First-principles data

compound, symmetry, system, experimental value, functional, calculated band-gap energy [eV]
Tl₈C₄Te₂SeS, R3m, (112̄0) plane strained biaxially by -1%, -, DFT-HSE06, 0.25
AlScP₂, P3m1, -, -, DFT-PBEsol, 1.56
B1 BeTe, -, -, "BeTe (zincblende, F-43m): band gap = 2.7 eV", HSE06+D3(BJ), 0.00
Al₂Ga₂Sr, Imm2, -, -, LDA (VWN), 0.00
orthorhombic GeS, Pnma, +3.6% biaxial strain in the (100) plane, unstrained GeS (Pnma): band gap = 1.8 eV (300 K), HSE06@PBE, 1.97
TaGaSr₂O₆, Fm3̄m, "+3% biaxial strain parallel to (110), zero out-of-plane strain", -, DFT-PBEsol, 3.71
SnMgN₂, I4̄2d, -, "SnMgN2 (alloy, Fm-3m): band gap = 2.3 eV", HSE06@PBE, 2.12
H2O, C2221, -, "H2O (ice, P63/mmc): optical gap = 7.4 eV (ultraviolet absorption edge)", HSE06@PBE, 6.88